Simulation summary

GW (G0W0@r2SCAN) gives C4H4Br2 (space group P-1) (on the lattice of C4H4I2) a computed E<sub>g</sub>^dir of 5.948 eV. r2SCAN+D3(BJ) predicts that Hf<sub>4</sub>S<sub>5</sub>Se<sub>5</sub>Sn (space group No. 156) has a computed E<sub>g</sub>^dir of 1.412 eV. r2SCAN predicts that IO<sub>6</sub>SrTl (space group No. 149) (uniaxial strain ∥ [1-100]: -3%) has a computed E<sub>g</sub>^dir of 2.287 eV. GLLB-SC predicts that Ge3AsO4F3 (space group R3) has a computed E<sub>g</sub>^dir of 6.223 eV. PBEsol gives ordered Cd<sub>0.6</sub>Zn<sub>0.4</sub>Se (space group No. 119) a computed E<sub>g</sub>^dir of 0.654 eV. In the lab, Cd0.6Zn0.4Se (alloy, hexagonal wurtzite, P63mc) shows a band gap of 2.2 eV (film, 300 K, optical transmission). sX-LDA gives BiAs2InSe2Te4 (space group Pm) (-3% biaxial strain in the (001) plane) (remark: doubtful: the gap is so narrow that the bands may be crossed or inverted) a computed E<sub>g</sub>^dir of 0.138 eV. GW (G0W0@HSE06) predicts that Hg<sub>2</sub>MgSe<sub>6</sub>Zn<sub>3</sub> (space group No. 25) (at a pressure of 2 GPa) has a computed E<sub>g</sub>^dir of 1.724 eV. r2SCAN gives BiCsNaTl (space group No. 160) a computed E<sub>g</sub>^dir of 1.023 eV. QSGW predicts that Kr (space group P63/mmc) has a computed E<sub>g</sub>^dir of 12.49 eV and a median optical excitation energy of 18.19 eV. In experiments on Kr (Fm-3m), the band gap is 11.6 eV (exciton series limit in absorption and reflection). HSE06 gives NaBe4As3 (space group R-3m) a computed E<sub>g</sub>^dir of 2.337 eV. QSGW predicts that ordered Ge<sub>0.5</sub>Si<sub>0.5</sub>O<sub>2</sub> (space group No. 109) ((001) biaxial strain, ε<sub>∥</sub> = +3%, ε<sub>⊥</sub> = 0) has a computed E<sub>g</sub>^dir of 6.453 eV. HSE06 gives ZrHfSe2Te2 (space group P2/m) (-1.5% uniaxial strain along [100]) (remark: doubtful: the gap is so narrow that the bands may be crossed or inverted) a computed E<sub>g</sub>^dir of 0.364 eV. HSE06+D3(BJ) predicts that C<sub>18</sub>H<sub>10</sub>Br<sub>2</sub>N<sub>2</sub>O<sub>4</sub> (space group No. 14) has a computed E<sub>g</sub>^dir of 2.405 eV. HSE06 gives brownmillerite In<sub>2</sub>O<sub>5</sub>Sr<sub>2</sub> a computed E<sub>g</sub>^dir of 2.300 eV. HSE06+D3 gives Pt<sub>2</sub>S<sub>6</sub>Ti (space group No. 148) (at a pressure of 1.5 GPa) a computed E<sub>g</sub>^dir of 1.702 eV and a harmonic average of the effective mass of holes over crystal directions of 0.887 m₀. M06-2X gives 2H-CuO<sub>2</sub>Sc (uniaxial strain ∥ [0001]: -0.75%) (remark: doubtful: the step to a band edge, which was taken from another method's bands, may not hold here) a computed E<sub>g</sub>^dir of 7.031 eV. Experimentally, unstrained CuO2Sc (3-layer polytype, R-3m) has an optical gap of 3.88 eV (powder, UV-vis absorption spectra). HSE06 gives HgO<sub>8</sub>S<sub>2</sub>Sr (space group No. 148) a computed E<sub>g</sub>^dir of 5.077 eV. r2SCAN gives RuAl2 (space group Fddd) (-2% biaxial strain in the (001) plane) (remark: doubtful: the gap is so narrow that the bands may be crossed or inverted) a computed E<sub>g</sub>^dir of 1.366 eV. AM05 predicts that H<sub>4</sub>MgRb<sub>2</sub> (space group No. 139) has a computed E<sub>g</sub>^dir of 3.508 eV. WC gives KLi<sub>4</sub>Rb<sub>3</sub>Te<sub>4</sub> (space group No. 107) ((001) biaxial strain, ε = -0.5%) a computed E<sub>g</sub>^dir of 2.378 eV. evGW@r2SCAN gives CuNbO3 (space group P21/c) (+1% biaxial strain in the (001) plane) a computed E<sub>g</sub>^dir of 1.724 eV and a median optical excitation energy of 5.397 eV. When unstrained CuNbO3 (C2/m) is measured, the smallest direct gap is 2.09 eV (powder, diffuse reflectance). LDA gives CdPb<sub>4</sub>Se<sub>3</sub>Te<sub>2</sub> (space group No. 166) a computed E<sub>g</sub>^dir of 0.581 eV. evGW0@r2SCAN predicts that C2H12F6N2Si (space group C2/c) (at 3 GPa) has a computed E<sub>g</sub>^dir of 11.88 eV. AM05 predicts that lanthanum lutetium oxide (LaLuO<sub>3</sub>) (space group No. 156) (uniaxial strain ∥ [11-20]: -0.75%) has a computed E<sub>g</sub>^dir of 4.363 eV. Experimentally, LaLuO3 (Pnma) has an optical gap of 5.6 eV (at an unstated temperature, on a single crystal).